DFT results

Within HISS+SOC, Y2SSeH2 (P-3m1) is found to have a calculated band gap of 3.26 eV.
tritin tetraoxide (P2_1/c) was studied in DFT-LDA, where its calculated band gap equals 1.62 eV. Measurements on Sn3O4 (P21/c) find a band gap of 2.61 eV (nanostructure, diffuse reflectance).
Ga2Al2N3Sb (P3m1) (at 5 GPa) was studied in HSE06 hybrid DFT, where its calculated band gap equals 0.00 eV.
Within r2SCAN meta-GGA, WC-type niobium(III) nitride (P-6m2) (ε_biax = -3% in the (10-10) plane, all other strains zero) is found to have a calculated band gap of 0.00 eV. Experiment gives unstrained NbN (phase not stated) a band gap of 0 eV (a metal, no gap).
Zr2SnS5Se (P3m1) was studied in optB86b-vdW, where its calculated band gap equals 0.44 eV.
Within r2SCAN meta-GGA, Ni2AgCuIn2 (P3m1) ((11-20) in-plane biaxial strain of -1%) is found to have a calculated band gap of 0.00 eV.
WP4 (C2/c) was studied in HSE06 hybrid DFT, where its calculated band gap equals 0.00 eV.
Ga3InAs2Sb2 (Pmm2) was studied in HSE06 hybrid DFT, where its calculated band gap equals 0.37 eV.
Within HSE06 hybrid DFT, MgHgTe2 (Pmn2_1) (at a pressure of 2 GPa) is found to have a calculated band gap of 1.47 eV.
Within DD-r2SCANH, PdTeO3 (P2_1/m) ((001) in-plane biaxial strain of -0.5%) is found to have a calculated band gap of 2.21 eV.
Cd2SnSiAs4 (I-4) was studied in DFT (PBEsol) (remark: doubtful: the gap is so narrow that the bands may be crossed or inverted), where its calculated band gap equals 0.10 eV.
Ag4Pt2GaSi (P-6m2) was studied in r2SCAN+rVV10+SOC, where its calculated band gap equals 0.00 eV.